First-principles data

When the (001) surface plane of orthorhombic Ge2 Mn1 Ni2 [No. 63] (4.8 Å thick film) is calculated with LDA (remark: doubtful), the calculated band gap is 0.0 eV.
We ran HSE06@PBE on a sheet of In2Ga2SSe3 [Cm] (1 layer) and found that its calculated band gap is 2.5 eV.
We ran HSEsol on the (11-20) surface plane of rhombohedral In2 N4 Sc1 Y1 [No. 166] (8.3 Å thick film) and found that its calculated band gap is 0.9 eV.
When the (10-10) surface plane of rhombohedral Mn1 Ni1 [No. 166] (6.3 Å thick film) is calculated with PBEsol (remark: doubtful), the calculated band gap is 0.0 eV. Measurements on bulk Mn1 Ni1 (L1_0, P4/mmm) find a band gap of 0 eV (a metal, no gap).
We ran HSE06 on the (010) surface plane of CaC2-II [No. 15] (8.2 Å thick film) and found that its calculated band gap is 3.4 eV.
We ran PBE on the (11-20) surface plane of rhombohedral As1 Ga1 In1 Sb1 [No. 160] (6.6 Å thick film) and found that its calculated band gap is 0.4 eV.
When a two-dimensional crystal of 3R-WS2 [No. 160] (2-layer slab) is calculated with HSE06, the calculated band gap is 2.0 eV. In experiments on WS2 (R3m), the optical gap is 2.0 eV (nanostructure, 1 layer, 295 K, photoluminescence).
When the (10-10) surface plane of wurtzite AlP (16.8 Å thick film) is calculated with PBE0@PBE, the calculated band gap is 3.2 eV. In experiments on bulk AlP (F-43m), the band gap is 2.45 eV (300 K).